In the lab, SiO2 (amorphous) shows an electron affinity of 0.9 eV (300 K, approximate). Calculations on the (0001) surface of alpha-quartz SiO2 (space group P3221) (5.5 Å film) with HSE06@PBE yield an electron affinity (EA) of 4.21 eV.
Calculations on PdP2 (space group C2/c) with GGA-PBEsol yield a volume of 16.5 A^3/atom.
Calculations on a (010) slab of scotlandite (PbSO3) (8.0 Å thick) with HSE06@PBE yield a computed energy band gap of 3.72 eV.
Calculations on TiGa3O6 (space group R3) with GGA-PBEsol yield a maximum spin magnetic moment on a single atom of 0.757 μB.
Calculations on rhombohedral Li2CuAlAs2 (space group R3m, rhombohedral) with GGA-PBEsol yield a N(E) within ~0.2 eV of E_F of 0.068 states/eV per atom.
Calculations on a (110) slab of orthorhombic ordered Ge0.5Si0.5O2 (space group C2221, orthorhombic) (10.0 Å thick) with GGA-PBE yield an ionization energy of 8.12 eV.
Calculations on a neutral sulfur-on-selenium antisite defect (S_Se) in trigonal ordered MoSSe0.5Te0.5 (space group P3m1, trigonal) (24-atom supercell at -3% (0001) epitaxial strain) with r2SCAN+rVV10 yield a computed maximum gap around the Fermi energy of 0.638 eV and a computed highest occupied to lowest unoccupied eigenvalue gap of 0.638 eV.
With HSE06, we obtain for tetragonal KSn2Cl5 (space group I4/mcm, tetragonal) a computed maximum gap around the Fermi energy of 3.817 eV and a computed highest occupied to lowest unoccupied eigenvalue gap of 3.817 eV.
With GGA-PBE, we obtain for the (010) surface of FeCoAs2 (space group Pmn21) (5.2 Å film) (remark: doubtful) a computed energy band gap of 0.00 eV.
With GGA-PBE, we obtain for a neutral Te vacancy in Mg2TeS (space group P-4m2) (32-atom cell) an average outward displacement of the defect's nearest neighbors of -0.365 Å and a largest displacement magnitude among host-lattice atoms of 0.370 Å.
Calculations on monoclinic ordered PdPtGe0.5Si1.5 (space group Pm, monoclinic) with GGA-PBE yield a heat of formation of -0.57 eV atom⁻¹.
With LDA, we obtain for Br substituting for S in Pt2SSe2Te (space group P3m1) (1 in 4) a N(E) within ~0.4 eV of E_F of 0.334 states/eV per atom.
With MACE-MPA-0 (machine-learned potential), we obtain for a neutral O vacancy (site 5 of 6) in Hf2ZrNbO8 (space group Amm2) (24-atom cell, from the pure elements) a defect formation energy of 6.01 eV.
Calculations on Ge5SiN8 (space group Pm) with r²SCAN yield a cell parameter a of 7.966 Å, a cell length b of 3.052 Å and a unit-cell parameter c of 7.979 Å.
With r²SCAN, we obtain for a neutral antimony monovacancy (V_Sb) in hexagonal Pd2BiSb (space group P-6m2, hexagonal) (32-atom supercell) a N(E) within ~0.4 eV of E_F of 0.481 states/eV per atom.
With GGA-PBE, we obtain for P substituting for O (next to 3 Mg and 3 Zn) in Mg3ZnO4 (space group P21/m) (1 in 16) (remark: doubtful) a total magnetization of the cell of 0.249 μB and a maximum spin magnetic moment on a single atom of 0.063 μB.
Calculations on the (001) surface of MgTe (space group Fm-3m) (17.9 Å film) with GGA-PBE yield a γ_surf of 0.22 J/m².
Calculations on trigonal Ga5Al3N3As5 (space group P3m1, trigonal) with LDA yield a heat of formation of -0.33 eV atom⁻¹.
With PBE+D3, we obtain for substitutional zinc on the indium site (Zn_In) in CuPt-ordered In0.5Al0.5P (1 out of 7) (remark: doubtful: it includes the strain energy of another functional's geometry) a substitutional energy of 0.36 eV.
Calculations on a neutral arsenic monovacancy (V_As) (4-fold site) in rhombohedral CsCd4As3 (space group R-3m, rhombohedral) (32-atom supercell, referenced to the pure elements) with SevenNet-0 (machine-learned potential) yield a defect formation energy of 0.82 eV.
When bulk AlAs (zincblende, F-43m) is measured, the smallest direct gap is 3.14 eV (300 K, transmission). With HSE06+D3(BJ), we obtain for a (110) slab of AlAs (10.1 Å thick) a computed lowest direct band-gap energy E_dir of 1.939 eV.
Calculations on TiAl (space group Amm2) with EAM (force field) (remark: doubtful: it relaxed to a cell whose proportions differ from the given one's by over 8%) yield a volume of 17.0 A^3/atom.
Calculations on substitutional tantalum on the molybdenum site (Ta_Mo) in hexagonal ordered W0.5Mo0.5Se2 (space group P-6m2, hexagonal) (1 out of 4) with PET-OMat-S (machine-learned potential) (remark: doubtful: it includes the strain energy of another functional's geometry) yield a substitutional energy of -0.38 eV.
In the lab, YN (Fm-3m) shows a volume of 14.65 Å³/atom (diffraction). Calculations on rock salt YN with GGA-PBEsol yield a volume of 14.3 A^3/atom.